Simulation summary

When a neutral As vacancy in Li2Mg3As2Se in P4/mmm (32-atom cell, from the pure elements) is calculated with PET-MAD-S 1.6 (machine-learned potential), the formation energy E_f is 1.83 eV. When the B33 NiZr(001) surface in Cmcm (10.0 Å film) is calculated with DFT (PBE), the electronic density of states near the Fermi level (within about 0.2 eV) is 0.899 states/eV per atom. We ran r2SCAN+D3(BJ) on nitrogen replacing carbon (NC) (next to 1 Hf and 3 Si) in C2HfSi in P3m1 (1 in 18) (remark: doubtful) and found that its energy of substitution is -0.71 eV. When NaO2STa in P4/mmm is calculated with SevenNet-l3i5 (machine-learned potential) (remark: doubtful: the cell and its end members may not have kept one structure), the formation energy referenced to the Pm-3m phases of NaTaO3 and NaTaS3 is 41.74 meV/atom. When CdGeO6SiZn in R3 is calculated with SevenNet-0+D3(BJ) (machine-learned potential), the bulk modulus K is 161 GPa. We ran DFT (PBE) on the alpha-Fe(001) surface (7.1 Å film) and found that its E_vac − EF is 3.85 eV. Experiment gives it a work function of 4.67 eV ((001) face). When a neutral vacancy on the carbon sublattice (VC) (site 4 of 4) in C4GeSn5 in Cm (30-atom cell, from the pure elements) is calculated with PET-MAD-S 1.6 (machine-learned potential) (remark: doubtful: it includes the strain energy of another functional's geometry), the formation energy E_f is 0.06 eV. When O substituting for N (next to 3 Ge and 1 Mg) in MgGeN2 in R3m (1 in 14) is calculated with DFT (PBEsol), the unit cell dimension a is 3.240 Å, the unit-cell parameter c is 16.11 Å, the average distance from the dopant site to its 4 nearest neighbors is 2.108 Å and the relative variation of the volume per atom is 1.986 %. We ran vdW-DF-C09 on the FeMnNi(11-20) surface in P3m1 (3.6 Å film) (remark: doubtful) and found that its E_vac − EF is 4.25 eV. When a neutral vacancy on the ruthenium sublattice (VRu) in Al4CuRu in I422 (24-atom cell, from the pure elements) is calculated with DFT (PBE) (remark: doubtful: it includes the strain energy of another functional's geometry), the formation energy E_f is 1.97 eV. When a neutral vacancy on the tungsten sublattice (v_W) in N2VW in P63/mmc (32-atom cell, from the pure elements) is calculated with SevenNet-l3i5 (machine-learned potential), the formation energy E_f is 1.44 eV. We ran DFT (PBE) on the neutral oxygen interstitial (O_i) in CSi7 in Amm2 (32-atom cell, Si-rich) and found that its formation energy E_f is -2.97 eV. When the (010) surface of TiSi in Cmmm (8.2 Å film) is calculated with DFT-LDA, the E_vac − EF is 3.83 eV. We ran DFT-LDA on Ge4Si in C2/m and found that its heat of formation is 0.01 eV/atom. We ran PBE+D3(BJ) on MoNb2Se8W in Pmm2 and found that its electronic density of states near the Fermi level (within about 0.4 eV) is 0.478 states/eV per atom. We ran MACE-MPA-0 (machine-learned potential) on a neutral vacancy on the magnesium sublattice (VMg) in inverse spinel Ga2MgO4 in Imma (28-atom cell, from the pure elements) and found that its formation energy E_f is 8.47 eV. When a 2D form of BiS4Sc3Se2 is calculated with PBE+SOC (remark: doubtful), the VBM depth below vacuum is 6.68 eV. We ran MACE-MPA-0 (machine-learned potential) on the (311) surface of Au in Fm-3m (12.5 Å film) and found that its surface formation energy is 0.86 J/m2. Measurements on Au (fcc, Fm-3m) find a mean surface energy of 1.4 J/m². We ran DFT (PBEsol) on the AlGaPSb(11-20) surface in P3m1 (6.1 Å film) and found that its VBM depth below vacuum is 5.06 eV. When AgTi2 in I4/mmm is calculated with DFT (PBE), the electronic density of states near the Fermi level (within about 0.2 eV) is 0.688 states/eV per atom and the Fermi-surface average of vF is 3.391 10⁵ m/s. When the rutile O2Ti(100) surface (13.9 Å film) is calculated with DFT (PBEsol), the EA is 5.42 eV. Experiment gives O2Ti (rutile, P42/mnm) an electron affinity of 4 eV. When the Ga2PSb(11-20) surface in R3m (8.3 Å film) is calculated with PET-OMAD-S (machine-learned potential), the surface formation energy is 0.53 J/m2. We ran DFT (PBE) on the AuNi2(100) surface in C2/m (6.5 Å film) and found that its electronic density of states near the Fermi level (within about 0.2 eV) is 1.567 states/eV per atom, its spin polarisation in the vicinity of the Fermi level is -77.65 % and its largest on-site spin moment is 0.768 μ_B. We ran DFT (PBEsol) on InGaAl2O6 in Cm and found that its conduction-band effective mass is 0.29 mₑ. When the (111) surface of Ag in Fm-3m (7.0 Å film) is calculated with PBE+D3, the E_vac − EF is 4.46 eV. When the (111) surface of Ag (Fm-3m) is measured, the work function is 4.48 eV (fcc, (111) face, secondary electron cutoff). We ran DFT (PBE) on the CaF2-type NiSi2(111) surface (9.3 Å film) and found that its electronic density of states near the Fermi level (within about 0.2 eV) is 0.341 states/eV per atom. When the (110) surface of CaCl2 in Fm-3m (9.4 Å film) is calculated with DFT (PBE), the surface formation energy is 0.22 J/m2. We ran DFT (PBEsol) on calcite CaCO3 in R-3c and found that its unit cell dimension a is 5.007 Å and its unit-cell parameter c is 16.86 Å. Experimentally, CaCO3 (R-3c) has a = 4.98, c = 17.02 Å (calcite). We ran DFT (PBE) on the ullmannite-type PdSbTe(001) surface (13.3 Å film) and found that its electronic density of states near the Fermi level (within about 0.2 eV) is 0.448 states/eV per atom. When the rutile GeO2(110) surface (12.5 Å film) is calculated with r2SCAN+D3(BJ)-ATM, the VBM depth below vacuum is 8.27 eV. We ran MACE-MPA-0 (machine-learned potential) on LiNaNbO6Ta in R3 and found that its c44 is 47.71 GPa, its highest Γ-point phonon frequency of the simulation cell is 895.9 cm-1, its formation energy referenced to the R3 phases of Li2TaNbO6 and Na2TaNbO6 is 14.98 meV/atom, its Poisson's ratio (Voigt–Reuss–Hill average) is 0.244, its polycrystalline longitudinal sound velocity is 5.437 km s⁻¹ and its transverse sound velocity vt of the polycrystalline aggregate is 3.165 km s⁻¹. When magnesium replacing cadmium (MgCd) (site 3 of 4) in Cd6SSe5 in R3 (1 in 12) is calculated with r2SCAN meta-GGA, the unit cell dimension a is 7.447 Å, the unit-cell parameter c is 21.02 Å, the average distance from the dopant site to its 4 nearest neighbors is 2.575 Å and the relative variation of the volume per atom is -0.760 %.